Simulation summary

1. Ag₂TaNbO₆ (silver tantalum niobium oxide) (R3): GGA-PBEsol orientationally averaged effective hole mass (harmonic average) 1.700 m_e
2. La₂ScAlO₆ (lanthanum scandium aluminum oxide) (Fm3̄m): GGA-PBE computed lowest direct bandgap 3.177 eV
3. TiVSe₂Te₂, 2D sheet, -2% biaxial strain in its plane: LDA magnetization M 0.1 Bohr magnetons per atom
4. diamond cubic Si (Fd-3m): LDA (remark: without LO-TO splitting) highest phonon wavenumber at q = 0 (without LO–TO splitting) 512 cm^-1 [observed: highest zone-centre phonon 520 cm⁻¹ (Raman scattering)]
5. Ga₃Al₂Sb₅ (gallium aluminum antimonide) (R3m), +3% biaxial strain in the (0001) plane: PET-MAD-S 1.6 (machine-learned potential) E_strain 16.93 meV atom⁻¹, average in-plane normal stress (+ tensile, − compressive) 3.037 GPa
6. intermetallic Au₂AgIn (Amm2): r²SCAN enthalpy of formation -0.1 eV per atom
7. CoMn (Pm-3m): GGA-PBE computed E_g 0.0 eV
8. Ga₃AlN₄ (gallium aluminum nitride) (P4̄3m), +2% biaxial strain in the (001) plane, other dimensions held: GGA-PBEsol static relative permittivity 11
9. HfZrS₄ (hafnium zirconium sulfide) (P3̄m1), on the lattice of HfTiS4: GW (G₀W₀@LDA) computed E_g 1.1 eV
10. Ba₄PbZr₅O₁₅ (barium lead zirconium oxide) (Cmmm): r²SCAN+rVV10 enthalpy of formation -3.5 eV per atom
11. 4H-ZnS (P63mc): PET-MAD-S 1.6 (machine-learned potential) (remark: without LO-TO splitting) highest phonon wavenumber at q = 0 (without LO–TO splitting) 334 cm^-1 [observed: ZnS (F-43m): highest zone-centre phonon 277 cm⁻¹ (Raman scattering at room temperature)]
12. tungsten telluride, 2D sheet: rSCAN E_vac − E_VBM 4.9 eV